{"compound": "TiSiO4", "space_group": "F-43m", "method": "PBE", "volume [Å³ per atom]": 21}
{"compound": "wurtzite CuCl", "space_group": "P63mc", "system": "-0.8% uniaxial strain along [1-100]", "method": "RPBE", "volume [Å³ per atom]": 21, "measured": "unstrained CuCl (P63mc): volume 21.25 Å³/atom (diffraction)"}
{"compound": "Ta3SnS6", "space_group": "#193", "method": "MACE-MPA-0 (machine-learned potential)", "volume [Å³ per atom]": 22}
{"compound": "Li8S3O", "space_group": "#221", "system": "ε_biax = +0.75% in the (001) plane", "method": "PBE", "volume [Å³ per atom]": 14}
{"compound": "Cd3SeTe2", "space_group": "#44", "system": "ε_biax = +0.75% in the (010) plane", "method": "PET-MAD-S 1.6 (machine-learned potential)", "volume [Å³ per atom]": 33}
{"compound": "SiO2", "space_group": "#180", "system": "ε_biax = -3% in the (10-10) plane", "method": "PBE", "volume [Å³ per atom]": 14, "measured": "unstrained SiO2 (P6222): volume 13.23 Å³/atom (diffraction)"}
{"compound": "In4PAs3", "space_group": "Amm2", "method": "PET-MAD-S 1.6 (machine-learned potential)", "volume [Å³ per atom]": 28}
{"compound": "PbSnSTe", "space_group": "#123", "method": "r2SCAN", "volume [Å³ per atom]": 30}